Calculated properties

## ZrSi₂N₄ in Cc, using the GeSi₂N₄ cell parameters
PBE0@PBE results
theoretical bandgap: 3.88 eV

## In₃V₃As₈ in Pm
DFT-PBE results
density: 5.252 g/cc
average nearest-neighbor distance: 2.480 Å
lattice parameter a: 8.127 Å
b: 4.680 Å
c: 9.644 Å
lattice angle β of the conventional cell: 109.1 deg

## BaLi₂SnSe₄ in P4̄2c
PET-OMat-S (machine-learned potential) results
mean atomic volume: 28.6 Å^3/atom

## alpha-copper indium selenide, biaxially strained by +1% in the (001) plane
DFT-PBEsol results
mean atomic volume: 24.3 Å^3/atom
expt.: unstrained CuInSe2 (I-42d): volume 24.30 Å³/atom (293 K, diffraction)

## chalcopyrite magnesium silicon nitride, biaxially strained by -2.4% in the (001) plane
DFT (r2SCAN) results
mean atomic volume: 10.4 Å^3/atom

## Cd2SSe in P3m1
DFT (r2SCAN) results
mean atomic volume: 27.2 Å^3/atom

## TiVCN in P4/mmm, uniaxial strain ∥ [001]: +2%
DFT-PBEsol results
D(E) averaged from about 0.2 eV below to about 0.2 eV above EF: 0.541 states/eV per atom
mean Fermi velocity ⟨vF⟩: 4.805 10⁵ m/s
uniaxial stress (tension positive): 12.18 GPa

## CdZnSSe in P3m1
DFT (LDA) results
mean atomic volume: 22.6 Å^3/atom

## Ag₂CuSn in P2₁/m, uniaxial strain ∥ [001]: +0.5%
DFT-PBE results
D(E) averaged from about 0.2 eV below to about 0.2 eV above EF: 0.248 states/eV per atom

## TiO₂ (titanium(IV) oxide) in P6₂22
DFT-PBE results
me*: 1.20 m₀
expt.: TiO2 (anatase, I41/amd): electron mass 1 m_e (single crystal)

## ZrN (zirconium(III) nitride) in P6₃/mmc
PET-MAD-S 1.6 (machine-learned potential) results
mean atomic volume: 12.0 Å^3/atom
expt.: ZrN (Fm-3m): volume 11.99 Å³/atom (diffraction)

## zinc-blende indium monoarsenide
DFT-PBEsol results
remark: without LO-TO splitting
highest Γ-point phonon frequency: 208 1/cm
expt.: highest zone-centre phonon 215 cm⁻¹ (polycrystal, far-infrared reflectivity)

## AgCuIn₂ in Pmm2
PET-MAD-S 1.6 (machine-learned potential) results
isotropic shear modulus μ (Hill approximation): 20.13 GPa
E_VRH: 54.83 GPa
Poisson's ratio νH in the Hill approximation: 0.362
longitudinal wave velocity of the polycrystalline aggregate: 3.263 km/s
transverse acoustic velocity vT in polycrystalline form: 1.519 km/s
ΘD (elastic): 190.6 K

## Cs₂Ge₂Br₃I₃ in Cm, biaxially strained by -3.6% in the (001) plane
GW (G0W0@PBE) results
theoretical minimum vertical band gap: 0.411 eV

## AlSb (aluminium antimonide) in Cmcm, uniaxial strain ∥ [010]: +3%
DFT-PBEsol results
remark: doubtful
strain energy: 3.382 meV atom⁻¹

## HfTaTi₂Si₄ in Pmmm
DFT-PBEsol results
enthalpy of formation: -0.49 eV per atom

## NbTaCr₂N₂ in P4mm, using the NbWCr₂N₂ cell parameters
RPBE results
remark: doubtful: the average over energy may be far from the value at the Fermi level itself, and can even change the other way
D(E) averaged from about 0.2 eV below to about 0.2 eV above EF: 0.354 states/eV per atom

## delta-gallium monoselenide in P6₃mc, uniaxial strain ∥ [112̄0]: -0.5%
r²SCAN+D3(BJ) results
harmonic mean of the directional hole effective masses: 0.313 m₀
strain energy: 0.218 meV atom⁻¹
uniaxial stress (tension positive): -0.494 GPa
expt.: GaSe (P63mc): hole mass 2.16 m_e (film, 1 layer, in the basal plane, room-temperature ARPES)

## half-Heusler IrMnSb, biaxially strained by +1.5% in the (111) plane
DFT-PBE results
mean atomic volume: 19.8 Å^3/atom

## alpha-SnO in P4/nmm, +1.5% biaxial strain in the (001) plane
PBE+D3(BJ) results
remark: without LO-TO splitting
highest Γ-point phonon frequency: 425 1/cm

## TiZr₂NbSi₄ in Pmm2
TPSS results
remark: doubtful: it includes the strain energy of another functional's geometry
enthalpy of formation: -0.56 eV per atom

## Cu₈O₂SeS in F4̄3m, biaxially strained by -2% in the (001) plane
rev-vdW-DF2 results
me*: 0.19 m₀

## NiCuIn2 in C2/m
PET-OMat-S (machine-learned potential) results
lowest optical-branch frequency at the BZ center (negative for an imaginary mode): 33.77 1/cm

## ScCrO3 in P4mm, at 6 GPa
DFT (r2SCAN) results
highest spin moment of any atom: 2.700 μB
expt.: ScCrO3 (Pnma) at ambient pressure: ordered moment 2.7 μB (for Cr, 1.5 K, neutron powder diffraction)

## cuprite (red copper oxide), pressurized to 6 GPa
GW (G0W0@PBE) results
theoretical bandgap: 1.12 eV
expt.: Cu2O (Pn-3m) at ambient pressure: band gap 2.1 eV (direct)

## BaPb₂Zr₃O₉ in Amm2, uniaxial strain ∥ [100]: +3%
HSE06@PBE results
theoretical minimum vertical band gap: 4.370 eV

## MgCoSn₂H₆ in Amm2
DFT-PBE results
mean atomic volume: 11.7 Å^3/atom

## TiCoPtAl in Pmmm
revPBE results
mean atomic volume: 14.4 Å^3/atom

## TaWSi₂ in R3̄m
DFT-PBE results
D(E) averaged from about 0.2 eV below to about 0.2 eV above EF: 0.752 states/eV per atom
mean Fermi velocity ⟨vF⟩: 4.541 10⁵ m/s

## Ta4VC5 in R-3m, +2% biaxial strain in the (0001) plane
optB88-vdW results
D(E) averaged from about 0.2 eV below to about 0.2 eV above EF: 0.401 states/eV per atom

## InAlO₃ in C2/m
DFT-PBEsol results
theoretical minimum vertical band gap: 2.575 eV

## BaSrZr₂O₆ in R3m
DFT-PBE results
remark: doubtful
harmonic mean of the directional hole effective masses: 1.252 m₀